Ag3In [P-3m1] (+1.2% biaxial strain in the (0001) plane) was studied in r²SCAN, where its V/N equals 19 Å³/atom. Measurements on unstrained Ag3In (Pm-3m) find a volume of 17.79 Å³/atom (diffraction).

Within EAM (force field), NiCoFe2 [R-3m] is found to have a bulk modulus of 148 GPa.

NbTaLi2O6 [C2] (+2% axial strain in the [010] direction) was studied in PBEsol, where its a equals 5.004 Å, its lattice parameter b equals 9.787 Å, its c-axis length equals 5.043 Å, its ρ equals 5.263 g/cm^3, its average nearest-neighbor distance equals 1.974 Å and its minimum first-shell distance around Nb equals 1.942 Å.

Within r²SCAN, TaNbN2 [Amm2] (-1% uniaxial strain along [100]) is found to have an a of 5.556 Å, a lattice parameter b of 2.968 Å, a c-axis length of 15.41 Å, a ρ of 11.84 g/cm^3, an average nearest-neighbor distance of 2.193 Å and a minimum first-shell distance around N of 2.183 Å.

Within r2SCAN+rVV10, MoSi2-type Zr2Pd [I4/mmm] is found to have a C13 of 109.3 GPa, a C33 of 160.2 GPa, a C44 of 66.24 GPa, a ν (Hill average) of 0.326, a longitudinal sound speed in the polycrystalline material of 5.031 km s⁻¹ and a polycrystalline transverse sound velocity of 2.558 km s⁻¹.

Within HSE06, SnGe7Si4 [P3m1] is found to have a calculated minimum direct energy gap of 0.210 eV.

Within MACE-MPA-0 (machine-learned potential), SiGe [I-4m2] (remark: without LO-TO splitting) is found to have a top zone-centre optical mode of 412 cm-1. Experiment gives Si0.5Ge0.5 (diamond-type random alloy, Fd-3m) a highest zone-centre phonon of 490 cm⁻¹ (film, 300 K, Raman scattering).

B2 CuPd [Pm-3m] was studied in AM05 (remark: doubtful), where its density of states N(E) averaged over approximately E_F ± 0.2 eV equals 0.698 states/eV per atom.

ZrTi2Mo2N5 [C2/m] (-1% biaxial strain in the (001) plane) was studied in PBE, where its distance from Mo to its farthest first-shell neighbor equals 2.317 Å and its strain component in the direction normal to (001) equals 0.721 %.

Within PBE, Ge5SiN8 [I-4] (-1.5% (001) biaxial strain) is found to have a strain component in the direction normal to (001) of 1.611 %.

Within LDA, Ge2SbGaTe5 [P3m1] is found to have a density of states N(E) averaged over approximately E_F ± 0.2 eV of 0.265 states/eV per atom.

NaK2AsCl6 [Fm-3m] (at a pressure of 1 GPa) was studied in PET-MAD-S 1.6+D3(BJ) (machine-learned potential), where its V/N equals 26 Å³/atom.

Within PBEsol, AlLiPCl [R3m] is found to have a V/N of 23 Å³/atom.

Au7Ag [Pmmm] was studied in PBEsol, where its DOS at E_F equals 0.288 states/eV per atom.

Within MACE-MPA-0 (machine-learned potential), In4P3As [Cm] (+0.5% (001) biaxial strain) is found to have a V/N of 27 Å³/atom.

ZrN [P63/mmc] was studied in PET-OMat-S (machine-learned potential) (remark: without LO-TO splitting), where its top zone-centre optical mode equals 618 cm-1.

Within GFN1-xTB (tight binding), GaInN2 [Pmc21] (+1.5% axial strain in the [010] direction) (remark: without LO-TO splitting) is found to have a top zone-centre optical mode of 456 cm-1.

Within PBE+D3(BJ), NbInS2Se2 [P3m1] is found to have a ρ of 5.624 g/cm^3, an average nearest-neighbor distance of 2.578 Å, an a of 3.485 Å, a c-axis length of 12.06 Å and an average distance from the In site to its 6 nearest neighbors of 2.673 Å.

willemite-II Si3N4 [I-43d] was studied in r²SCAN (remark: doubtful: it includes the strain energy of another functional's geometry), where its total-energy difference E − E_P63/m equals 99.47 meV atom⁻¹.

Within r²SCAN, a free-standing 2D crystal of Mo3WS8 is found to have a hole eff. mass (directional harmonic avg.) of 2.528 m_0.

Within SevenNet-l3i5 (machine-learned potential), TaSbO5 [C2/m] (remark: without LO-TO splitting) is found to have a top zone-centre optical mode of 940 cm-1.

Within PBEsol, CdZnO2 [R3m] (+2% biaxial strain in the (0001) plane, other dimensions held) (remark: without LO-TO splitting) is found to have a top zone-centre optical mode of 526 cm-1.

Within revPBE, In2YAlN4 [Cm] is found to have a hole eff. mass (directional harmonic avg.) of 1.458 m_0.

Cu3Ni3Si2 [Pmm2] was studied in PET-OMat-S (machine-learned potential), where its E_f equals -0.2 eV atom⁻¹.